Calculated properties

trigonal TiSnS4 (P3m1), -1% (0001) biaxial strain; PET-OMat-S+D3(BJ) (machine-learned potential); wavenumber of the lowest-lying optical phonon at the Brillouin zone centre (negative if imaginary) 22.76 cm-1
orthorhombic Rb2PtSe2 (Immm), +1.2% (100) biaxial strain; r2SCAN; longest Pt bond length in the first coordination shell 2.498 Å; strain perpendicular to the (100) plane -0.386 %
trigonal In5GaP4Sb2 (P3m1); PBEsol; bulk modulus K 57 GPa
orthorhombic WAl2 (Cmcm); r2SCAN; wavenumber of the lowest-lying optical phonon at the Brillouin zone centre (negative if imaginary) 129.2 cm-1
In3Al2NSb4 (R3m); PBEsol; average DOS within approximately ±0.2 eV of the Fermi level 0.172 states/eV per atom; Voigt–Reuss–Hill shear modulus 16.14 GPa; VRH Young's modulus 43.79 GPa; C11 66.91 GPa; C12 43.05 GPa; C13 35.19 GPa
tetragonal BaNbRhAs2 (I-4m2); MACE-MPA-0 (machine-learned potential); C44 26.32 GPa; Poisson's ratio (Voigt–Reuss–Hill average) 0.350; isotropic aggregate VP 4.111 km s⁻¹; transverse acoustic velocity vT in polycrystalline form 1.976 km s⁻¹; Debye temperature (elastic) 231.3 K
SrO (P63mc), on the lattice of BaO; r2SCAN (remark: without LO-TO splitting); highest optical phonon frequency at Γ 424 cm-1 [expt.: unstrained SrO (Fm-3m): highest zone-centre phonon 227 cm⁻¹ (infrared dielectric response)]
La4Sc (R-3m), at 2 GPa; HISS; average DOS within approximately ±0.2 eV of the Fermi level 1.028 states/eV per atom